SevenNet-0 (machine-learned potential) predicts that K substituting for Sr in Sr2HfRuO6 (I4/m) (1 in 6) has a substitution energy of 2.58 eV.

r2SCAN+SOC predicts that a neutral P-site vacancy (VP) in Ta2AsP (#44) (36 atoms/cell) has a density of states within about 0.4 eV of the Fermi level of 0.259 states/eV per atom.

revPBE predicts that tetragonal strontium hafnate has a formation energy of -3.16 eV/atom. When SrHfO3 (Pnma) is measured, the formation enthalpy is -1784 kJ/mol (298 K, Kubaschewski's thermochemical tables).

DFT (LDA) predicts that the (001) face of B1 zirconium carbide (9.3 Å slab) has a work function of 4.35 eV. Measurements on ZrC (Fm-3m) find a work function of 3.8 eV.

DFT-PBEsol predicts that Cl at the O position (ClO) (site 5 of 5) in HfWO5 (#6) (on 1 of 20 sublattice sites) has a density of states within about 0.4 eV of the Fermi level of 0.074 states/eV per atom.

DFT-r2SCAN gives Si4C3Ge (#38) a lattice constant a of 3.201 Å, a lattice constant b of 6.670 Å and a lattice constant c of 9.443 Å.

LAK predicts that HfZr3CN3 (#156) (remark: doubtful: it includes the strain energy of another functional's geometry) has a formation energy of -1.54 eV/atom.

HSE06@PBE predicts that the (010) face of Pb2SSe (#12) (8.4 Å slab) has an electron affinity of 3.30 eV.

DFT-PBEsol predicts that the (10-10) face of wurtzite aluminum antimonide (15.0 Å slab) has an electron affinity of 3.92 eV. In the lab, AlSb (zincblende, F-43m) shows an electron affinity of 3.65 eV.

PBE+D3(BJ) gives a two-dimensional (2D) nanosheet of TaSnSe4 (#10) (1 ML) a density of states within about 0.2 eV of the Fermi level of 0.429 states/eV per atom.

PET-OMAD-S (machine-learned potential) gives the (100) surface of Ga3P2As (Imm2) (7.8 Å film) a surface energy of 0.79 J/m2.

DFT (LDA) predicts that the (11-20) face of MgZnO2 (#187) (3.5 Å slab) has a calculated smallest direct gap of 2.991 eV. Measurements on MgZnO2 (alloy, P63mc) find a band gap of 4.5 eV (film).

DFT-r2SCAN predicts that Mg at the Sc position (MgSc) in La3ScGe3 (#187) (on 1 of 4 sublattice sites) has a substitution energy of -0.02 eV.

DFT-r2SCAN gives Y2PBr3 (#123) a calculated band gap of 0.00 eV.

rSCAN predicts that ZrWN2 (#174) (remark: doubtful: it includes the strain energy of another functional's geometry) has a formation energy of -1.19 eV/atom.

DFT-PBEsol predicts that Si at the In position (SiIn) (site 1 of 2) in In2Ga3AlN6 (#1) (on 1 of 4 sublattice sites) has a lattice constant a of 3.241 Å, a lattice constant b of 5.284 Å, a lattice constant c of 8.579 Å, a mean distance from the doped site to its 4 nearest neighbours of 1.777 Å and a change in volume per atom of -3.355 %.

DFT-PBE gives Cd5HgS2Se4 (#156) a shear modulus (Hill average) of 14.97 GPa, a Young's modulus (Hill average) of 40.57 GPa, an elastic constant C11 of 67.85 GPa and an elastic constant C12 of 39.13 GPa.

DFT-PBE gives 2H-WTe2 (P63/mmc) an electron effective mass of 0.42 m_e.

HSE06@PBE gives a two-dimensional (2D) nanosheet of Mg2ZnCl6 (#12) (1 ML) an ionization potential of 9.13 eV.

DFT-PBE gives the (110) surface of cubic SrF2 (Fm-3m) (14.3 Å film) an ionization potential of 6.45 eV. Experiment gives SrF2 (Fm-3m) an ionisation energy of 10.96 eV (printed as work function, Fermi energy plus half the gap).

DFT-HSE06 gives neutral antisite Zn on the Sn sublattice (ZnSn) in ZnSnS3 (#161) (30 atoms/cell) a calculated gap between filled and empty levels of 0.000 eV.

PET-OMat-S+D3(BJ) (machine-learned potential) gives Sb4Se3S3 (#10) a volume of 25.2 Å³/atom.

LDA (VWN) predicts that a sheet of CrBr3 (R-3) (2 layers) has a magnetic moment of 0.75 μB/atom.

HSEsol predicts that the (111) face of silicon-I (H-terminated 18.9 Å slab) has a calculated smallest direct gap of 2.278 eV. Experimentally, bulk Si (diamond, Fd-3m) has a smallest direct gap of 3.4 eV (approximate).

HSE06@PBE predicts that the (11-20) face of BaHgO2 (#166) (8.4 Å slab) has an electron affinity of 1.73 eV.

DFT (LDA) predicts that a two-dimensional (2D) nanosheet of SnPtS4 (#10) (thickness of 2 layers) has an electron affinity of 5.12 eV.

DFT-r2SCAN gives a neutral C vacancy in Ge2SiC (P3m1) (36-atom cell) a mean outward shift of the defect site's first shell of neighbours of -0.251 Å and a largest shift of a host atom of 1.546 Å.

DFT-r2SCAN predicts that P at the C position (PC) in TaHf5CN5 (#156) (on 1 of 4 sublattice sites) (remark: doubtful: the cells may differ in a second way, such as a distortion that only some of them made, so their differences needn't come from the stated change) has a lattice constant c of 15.69 Å.

DFT (LDA) gives the (110) face of zinc blende SnGe (H-terminated 6.5 Å slab) an electron affinity of 3.93 eV.

DFT-r2SCAN gives W at the Ta position (WTa) in TiTaAl4 (#38) (on 1 of 6 sublattice sites) a density of states within about 0.4 eV of the Fermi level of 0.419 states/eV per atom.

r2SCAN+rVV10 gives Fe substituting for Co in delafossite PdCoO2 (R-3m) (1 in 7) (remark: doubtful) a substitution energy of 0.08 eV.

DFT-PBE predicts that Ga2Al2SiO8 (#8) has a formation energy of -2.45 eV/atom.